Calculated properties

## ScAu (Pm-3m, No. 221)
AM05 results
cell volume per atom: 18.9 Å³ per atom
experimental value: volume 19.14 Å³/atom (diffraction)

## orthorhombic ZnGeN₂ (Pna2₁, No. 33)
revPBE+D3 results
cell volume per atom: 11.4 Å³ per atom
experimental value: volume 11.40 Å³/atom (diffraction)

## wurtzite InN (P6₃mc, No. 186)
RPBE results
cell volume per atom: 16.5 Å³ per atom
experimental value: volume 15.39 Å³/atom (diffraction)

## alpha-AgGaO2 (R-3m)
vdW-DF3-opt2 results
cell volume per atom: 12.2 Å³ per atom
experimental value: AgGaO2 (Pna21): volume 13.59 Å³/atom (293 K, diffraction)